DFT results

Within r²SCAN, beta-cobalt is found to have a density of states within about 0.2 eV of the Fermi level of 0.645 states/eV per atom, a mean Fermi velocity of 5.418 10⁵ m/s, a spin polarisation near the Fermi level of -60.98 % and a largest spin moment on one atom of 1.896 μB. As measured, Co (cubic close-packed (fcc), nanocrystalline, Fm-3m) has an ordered moment of 1.8 μB (film, 21.6 nm, for Co, 300 K, SQUID magnetometry).
SrHg₂As₂ (I4/mmm) (in the unit cell of BaHg₂As₂) was studied in GGA-PBEsol, where its density of states within about 0.2 eV of the Fermi level equals 0.481 states/eV per atom.
Pb₂FeI₆ (Fm3̄m) was studied in GGA-PBE (remark: doubtful), where its density of states within about 0.2 eV of the Fermi level equals 0.305 states/eV per atom.
TiPtSe₂Te₂ (P3̄m1) (pressure: 1 GPa) was studied in WC, where its density of states within about 0.2 eV of the Fermi level equals 0.586 states/eV per atom, its spin polarisation near the Fermi level equals 41.60 % and its largest spin moment on one atom equals 0.265 μB.
TiMo₃N₂ (Imm2) ([010]–[100] shear strain: +1.5%) was studied in r²SCAN, where its density of states within about 0.2 eV of the Fermi level equals 0.340 states/eV per atom, its energy relative to the unstrained cell equals 1.469 meV/atom and its shear stress equals 2.656 GPa.
InAlNSb (P3m1) (under uniaxial strain of -1% in the [0001] direction) was studied in GGA-PBE, where its density of states within about 0.2 eV of the Fermi level equals 0.210 states/eV per atom, its energy relative to the unstrained cell equals 0.696 meV/atom and its uniaxial stress, positive in tension equals -1.102 GPa.
Within GGA-PBE, rock salt hafnium nitride (Fm3̄m) is found to have a density of states within about 0.2 eV of the Fermi level of 0.313 states/eV per atom and a mean Fermi velocity of 10.64 10⁵ m/s.
L10 TiGa (P4/mmm) (+1.2% equibiaxial strain in (001)) was studied in GGA-PBEsol, where its density of states within about 0.2 eV of the Fermi level equals 0.719 states/eV per atom, its mean Fermi velocity equals 4.195 10⁵ m/s and its energy relative to the unstrained cell equals 2.440 meV/atom.